DFT results

Task: estimate the rev-vdW-DF2 result for CuGeSb₂Te₅ (P3m1, no. 156).
Answer: a 4.189 Å, lattice constant c 16.67 Å, volumetric mass density 6.668 g/cm3 and average nearest-neighbor distance 2.930 Å

Q: What does GGA-PBEsol give for a sheet of Ge2SSe (+2% uniaxial strain in its plane, at right angles to a shortest lattice vector)?
A: The computed smallest valence-to-conduction band gap at the same k-point is 1.166 eV.

Task: estimate the GGA-PBEsol result for Hf₄TaC₅ (R3̄m, no. 166) (+2% (101̄0) biaxial strain).
Answer: average volume per atom 12.3 Å3/atom

Task: estimate the PET-OMAD-S (machine-learned potential) result for ZrO2 (P42/nmc) (+0.75% uniaxial strain along [110]).
Answer: average volume per atom 11.1 Å3/atom
Measurements on unstrained ZrO2 (P42/nmc) find a volume of 11.13 Å³/atom (diffraction).

Q: What does GGA-PBE give for Fe₃CoMnNi (P4mm, no. 99) (remark: doubtful)?
A: The magnetic moment per atom is 0.94 Bohr magnetons per atom.

Task: estimate the GGA-PBE result for TiGa₂AlP₄ (Pm, no. 6).
Answer: magnetic moment per atom 0.07 Bohr magnetons per atom

Task: estimate the revPBE result for y-yttrium pyrosilicate (+2% axial strain along [100] at fixed cross-section).
Answer: computed band gap 5.43 eV

Q: What does DFT-LDA give for BaMnAsCl (Cm, no. 8)?
A: The magnetic moment per atom is 0.00 Bohr magnetons per atom.

Q: What does HSE03 give for beta-NaFeO2-type magnesium silicon nitride (same cell size and shape as MnSiN₂)?
A: The computed smallest valence-to-conduction band gap at the same k-point is 5.861 eV.
Measurements on MgSiN2 (Pna21) find a smallest direct gap of 6.35 eV (film, optical transmittance).

Q: What does GGA-PBE give for Pb₂FeO₃ (Immm, no. 71)?
A: The D(E) averaged from about 0.2 eV below to about 0.2 eV above EF is 0.371 states/eV per atom, the spin polarization around the Fermi energy is -56.19 % and the maximum local spin moment is 2.808 μ_B.

Task: estimate the revPBE result for AgAuIn₂O₄ (P6̄m2, no. 187) (remark: doubtful: it includes the strain energy of another functional's geometry).
Answer: formation enthalpy -0.87 eV/atom

Task: estimate the SevenNet-0 (machine-learned potential) result for Pb2SbF (P4/mmm).
Answer: wavenumber of the lowest-lying optical phonon at the Brillouin zone centre (negative if imaginary) -25.94 cm⁻¹

Q: What does GGA-PBE give for FeCoNi (Imm2, no. 44) (+1% (001) biaxial strain)?
A: The D(E) averaged from about 0.2 eV below to about 0.2 eV above EF is 1.162 states/eV per atom, the Fermi velocity averaged over the Fermi surface is 2.435 10⁵ m/s, the spin polarization around the Fermi energy is -72.81 %, the maximum local spin moment is 2.606 μ_B, the strain energy is 2.451 meV atom⁻¹ and the direction-averaged in-plane stress σip (positive for tension) is 3.599 GPa.

Task: estimate the DFT-LDA result for ordered Si₀.₅Ge₀.₅ (R3̄m, no. 166) (+1% uniaxial deformation along [0001]) (remark: doubtful: the gap is so narrow that the bands may be inverted).
Answer: electron band mass 0.19 m_e

Q: What does GGA-PBEsol give for Ca₂ScPO₆ (I4/m, no. 87)?
A: The volumetric mass density is 4.032 g/cm3, the average nearest-neighbor distance is 1.893 Å, the a is 5.250 Å, the lattice constant c is 7.534 Å and the average of the 6 shortest interatomic distances from the P site is 1.716 Å.

Task: estimate the GGA-PBE result for Fe₃AlO₆ (R3, no. 146) (-1.6% uniaxial deformation along [0001]).
Answer: average volume per atom 9.7 Å3/atom